Computed values

Si6C5Ge [C222], neutral Ge antisite on the Si site (3-fold site), 72-atom cell by HSE06 -> calculated largest spacing between adjacent energy levels near the Fermi level 0.907 eV, calculated energy separation between the highest filled and lowest empty states 0.907 eV
CaPdAl2Si [Fmm2] by LDA -> density of states N(E) averaged over approximately EF ± 0.4 eV 0.283 states/eV per atom
W4Mo3(110) surface [C2/m], 4.3 Å film by PBEsol -> surface energy 3.5 J/m^2
TaCoAl5 [P4/mmm] by r2SCAN -> lattice parameter a 4.036 Å, lattice parameter c 6.507 Å
Pb8S3Se3Te2 [Pm], Al substituting for Pb (site 1 of 8), 1 in 16 by HSE06 -> ΔE_sub 0.3 eV
Ta5Mo4 [P-3m1], Hf at the Ta position (site 3 of 3), 1 in 20 by HSE06 (remark: doubtful: it includes the strain energy of another functional's geometry) -> ΔE_sub 0.8 eV
Ba3SrCa2(110) surface [P4/mmm], 9.9 Å film by PBEsol -> density of states N(E) averaged over approximately EF ± 0.2 eV 1.581 states/eV per atom
U2Co2Al [P4/mbm], Fe at the Co position, 1 in 12 by HSE06 (remark: doubtful: it includes the strain energy of another functional's geometry) -> ΔE_sub 0.6 eV
chalcopyrite In0.5Ga0.5As(110) surface, 8.3 Å film by HSEsol -> calculated band-gap energy 1.6 eV [experiment: In0.5Ga0.5As (alloy): band gap 0.8 eV (polycrystal, 100 K, direct, n = 5e16 to 2.5e18 cm-3, photoconductivity)]
Ag2CuSnS4 [I-4], neutral interstitial O atom, 32-atom cell, from the pure elements by HSE06 (remark: doubtful: it includes the strain energy of another functional's geometry) -> E_form -0.3 eV
NbRuCoAl [P4mm] by PBEsol (remark: not the ground state) -> density of states N(E) averaged over approximately EF ± 0.4 eV 0.637 states/eV per atom, spin polarization ratio near the Fermi energy 1.34 %, largest on-site spin moment 1.399 μB
CaRhGa3 [I4mm] by OFR2 (remark: doubtful: it includes the strain energy of another functional's geometry) -> formation energy per atom -0.5 eV per atom
GaAl2As3 [P6_3mc] by HSE06 -> lattice parameter a 4.009 Å, lattice parameter c 19.78 Å, crystallographic density Dx 4.203 g/cm³, avg. NN distance rNN 2.458 Å, closest atom–atom distance 2.456 Å
In5GaAs6 [P3m1] by WC -> calculated energy separation between the highest filled and lowest empty states 0.000 eV
MgTaRh2 [P4/mmm], W at the Ta position, 1 in 8 by HSE06 -> ΔE_sub 0.5 eV
SrRuRhP2 [I-4m2], Zr at the Sr position, 1 in 5 by LDA -> density of states N(E) averaged over approximately EF ± 0.4 eV 0.435 states/eV per atom
In4GaTe4Se [Imm2] by r2SCAN (remark: without LO-TO splitting) -> highest Γ-point phonon frequency 128 1/cm
La6GeSe5 [C2/m], P substituting for Se (site 3 of 3), 1 in 15 by r2SCAN -> ΔE_sub 0.7 eV
CdI2-type hafnium ditelluride, Y at the Hf position, 1 in 9 by LDA (remark: doubtful: it includes the strain energy of another functional's geometry) -> ΔE_sub -1.0 eV
Rb2PdAgF6 [I4/mmm], neutral Ag interstitial, 30-atom cell, from the pure elements by r2SCAN (remark: doubtful: it includes the strain energy of another functional's geometry) -> E_form 2.1 eV
InAlPSb [Cm], neutral P vacancy (site 1 of 4), 32-atom cell by HSE06 -> calculated energy separation between the highest filled and lowest empty states 0.000 eV
Hf2ZrRhAu2Al3(010) surface [Amm2], 5.8 Å film by r2SCAN -> density of states N(E) averaged over approximately EF ± 0.2 eV 0.678 states/eV per atom
hafnium germanate [I4_1/amd] by PBEsol -> V/N 12 Å^3/atom [experiment: HfGeO4 (I41/a): volume 10.34 Å³/atom (diffraction)]
Y5ScNi2Zn4 [C2/m] by PBEsol -> V/N 20 Å^3/atom
HfPdSi [Pnma], Sc at the Hf position, 1 in 8 by LDA (remark: doubtful: it includes the strain energy of another functional's geometry) -> ΔE_sub 0.0 eV
ordered W0.875Mo0.125N [P2], neutral Mo antisite on the W site (site 3 of 4), 32-atom cell by PBEsol -> density of states N(E) averaged over approximately EF ± 0.4 eV 0.507 states/eV per atom
Mg2Cd3ZnTe6 [Cm] by HISS+SOC -> calculated largest spacing between adjacent energy levels near the Fermi level 2.127 eV, calculated energy separation between the highest filled and lowest empty states 2.127 eV
IrPt2Al3 [Fmmm], Ge at the Al position (next to 4 Al, 2 Ir and 6 Pt), 1 in 12 by OFR2 (remark: doubtful: it includes the strain energy of another functional's geometry) -> ΔE_sub 2.0 eV
Ir2CoPt [P4mm] by r2SCAN (remark: doubtful) -> magnetic moment per atom 0.4 μB/atom
MgAgZn [P-6m2] by r2SCAN -> lattice parameter a 4.523 Å, lattice parameter c 2.917 Å
CsKMnCl4Br2 [I-4m2] by MACE-MPA-0 (machine-learned potential) -> formation energy per atom -1.5 eV per atom
stannite-type copper zinc germanium selenide, W at the Cu position, 1 in 8 by PBEsol -> ΔE_sub 3.1 eV